Simulation summary

- CuBiS2 (Pnma), +2.4% biaxial strain in the (001) plane: GGA-PBE (remark: doubtful) average in-plane normal stress (+ tensile, − compressive) 1.411 GPa
- Pb<sub>2</sub>SbTaO<sub>6</sub> (Amm2, No. 38): GGA-PBEsol directional harmonic mean hole mass ⟨1/m<sub>h</sub>*⟩⁻¹ 0.476 m0
- WSiC2 (I-42d): MACE-MPA-0 (machine-learned potential) (remark: without LO-TO splitting) ω<sub>max</sub>(Γ) 565 1/cm
- cadmium tin arsenide (R-3m, No. 166): r2SCAN meta-GGA computed E<sub>g</sub> 0.00 eV; vs measured: CdSnAs2 (I-42d): band gap 0.26 eV
- W (Im-3m): GGA-PBEsol elastic tensor component C<sub>44</sub> 152.8 GPa, polycrystalline Poisson's ratio ν (Hill average) 0.290, polycrystalline P-wave velocity 5.249 km s⁻¹, polycrystalline shear wave velocity 2.856 km s⁻¹, Debye temperature derived from elastic moduli 378.8 K; vs measured: C44 151 GPa (bcc, single crystal, 298 K), Poisson's ratio 0.28 (polycrystal, 295 K), longitudinal speed of sound 5180 m/s, or 5.18 km/s (298 K, annealed), transverse speed of sound 2840 m/s (bcc), Debye temperature 400 K (bcc)
- CdTeMoO<sub>6</sub>, 2D slab, ε<sub>yy</sub> = +3%, other strain components zero, y in-plane and ⊥ shortest lattice vector: GGA-PBEsol ionization energy 8.04 eV
- GeSiO4 (P21/c), -1% uniaxial strain along [100]: GGA-PBE first-shell O bond distance (max.) 1.909 angstrom, average lateral strain 0.256 %
- NdZnSbO (P4/nmm), +0.75% biaxial strain in the (001) plane: DFT-LDA volume per atom 19.3 Å³/atom